First-principles data

| Crystal | Space group | Theory | Energy of formation [eV per atom] | observed |
|---|---|---|---|---|
| Cs2GdH6K | No. 225 | HSE06 | -0.30 | - |
| AlO2Ti4 | No. 194 | r2SCAN | -1.77 | - |
| Ga39Mg2Nb11O4 | No. 65 | r2SCAN | -0.45 | - |
| Ag24OS7Br8 | P-1 | r2SCANh | -0.27 | - |
| AlLiMg2Te4 | No. 121 | r2SCAN+rVV10 | -0.92 | - |
| ScN (scandium nitride) | No. 194 | r2SCAN | -2.05 | ScN (Fm-3m): formation enthalpy = -75 kcal/mol (298 K) |
| Li4N12Zr9 | No. 12 | r2SCAN | -1.66 | - |
| AgGaO4Zn2 | No. 121 | r2SCAN | -1.44 | - |
| Lu2NiSb2 | No. 115 | r2SCAN | -1.02 | - |
| BaNaO6SbZr | No. 129 | r2SCAN | -2.69 | - |
| Zr6C5O | C2/m | r2SCAN | -1.38 | - |
| Li29Zn2O(CN2)15(NH2) | Cm | r2SCAN | -0.72 | - |
| PbSnF4 | P4/mmm | r2SCAN | -2.41 | - |
| GeS3Sc6 | No. 11 | r2SCAN+rVV10 | -1.49 | - |
| ErPt | No. 63 | r2SCAN | -1.43 | ErPt (Pnma): formation enthalpy = -237 kJ/mol, or -1.23 eV/atom (powder, direct synthesis calorimetry) |
| Al4CoPt2Ru2 | No. 139 | r2SCAN | -0.73 | - |